{"compound": "(11-20) GdRbS2 surface", "space_group": "#166", "system": "6.1 Å film", "method": "DFT-PBEsol", "ionization potential [eV]": 4.00}
{"compound": "(010) GaIn2AsSb2 surface", "space_group": "#44", "system": "13.5 Å film", "method": "DFT-r2SCAN", "ionization potential [eV]": 4.64}
{"compound": "MoSSe", "space_group": "#164", "system": "nanosheet, 3 layers", "method": "PBE+D3(BJ)", "remark": "doubtful", "ionization potential [eV]": 5.34}
{"compound": "In2SeS", "space_group": "#156", "system": "nanosheet, 4 layers", "method": "revPBE+D3(BJ)", "remark": "doubtful", "ionization potential [eV]": 5.40}
{"compound": "HfZrO4", "space_group": "Pmmn", "system": "(010) surface, 3.6 Å film", "method": "PBE0@PBE", "ionization potential [eV]": 7.64}
{"compound": "(010) In3AsSb2 surface", "space_group": "#44", "system": "20.7 Å film", "method": "PBE+D3", "ionization potential [eV]": 4.50}
{"compound": "Bi2Te3", "system": "nanosheet", "method": "DFT-HSE06", "ionization potential [eV]": 5.89}
{"compound": "MoWSSe3", "space_group": "#8", "system": "nanosheet, 1 layer", "method": "DFT (LDA)", "remark": "doubtful", "ionization potential [eV]": 5.74}
{"compound": "zinc-blende ZnS", "space_group": "F-43m", "system": "(110) surface, 7.6 Å film", "method": "PBE0@PBE", "ionization potential [eV]": 7.28, "measured": "ionisation energy = 7.5 eV ((110) face, photoemission)"}
{"compound": "(0001) ilmenite-type TaLiO3 surface", "space_group": "#148", "system": "19.3 Å film", "method": "DFT-PBEsol", "ionization potential [eV]": 6.78}
{"compound": "AlYO3", "system": "film, in (11-20) orientation,, about 8 Å thick (on the ordered crystal's own axes), with S for the outermost O", "method": "DFT-PBE", "ionization potential [eV]": 7.40}
{"compound": "ScAlO3", "space_group": "C2/m", "system": "(100) surface, 12.3 Å film", "method": "DFT-PBEsol", "ionization potential [eV]": 6.50}
{"compound": "GeS2", "space_group": "#137", "system": "nanosheet, 3 layers", "method": "HSE06@PBE", "ionization potential [eV]": 6.34}
{"compound": "(11-20) PbBaS2 surface", "space_group": "#166", "system": "6.5 Å film", "method": "HSE06@PBE", "ionization potential [eV]": 3.99}
{"compound": "Ge3Bi3Sb2AsSe12", "system": "nanosheet", "method": "DFT-HSE06", "remark": "doubtful", "ionization potential [eV]": 4.99}
{"compound": "chalcopyrite MgSiAs2", "space_group": "I-42d", "system": "(110) surface, 8.4 Å film", "method": "HSE06@PBE", "ionization potential [eV]": 5.59}
{"compound": "(110) ZnMgO2 surface", "space_group": "#123", "system": "8.4 Å film", "method": "DFT (LDA)", "ionization potential [eV]": 4.75}
{"compound": "(010) Ge2SSe surface", "space_group": "#8", "system": "7.7 Å film", "method": "DFT-PBEsol", "ionization potential [eV]": 4.90, "measured": "Ge2SSe (alloy, Pnma): ionisation energy = 5.6 eV (XPS)"}
{"compound": "AgCl", "system": "film, in (110) orientation,, about 10 Å thick, with Cu for the outermost Ag", "method": "DFT-PBEsol", "ionization potential [eV]": 5.89}
{"compound": "(110) FeNaF3 surface", "space_group": "#63", "system": "6.0 Å film", "method": "DFT-PBE", "ionization potential [eV]": 3.91}
{"compound": "Mo2STe3", "space_group": "#26", "system": "nanosheet, 2 layers", "method": "optB88-vdW", "remark": "doubtful", "ionization potential [eV]": 4.38}
{"compound": "(11-20) PbCdSTe surface", "space_group": "#160", "system": "8.4 Å film", "method": "HSE06@PBE", "ionization potential [eV]": 5.29}
{"compound": "(11-20) GaInNAs surface", "space_group": "#156", "system": "5.6 Å film", "method": "optB86b-vdW", "ionization potential [eV]": 5.24}
{"compound": "ZnSe", "system": "film, in (110) orientation,, about 10 Å thick, with S for the outermost Se", "method": "revPBE", "ionization potential [eV]": 5.55}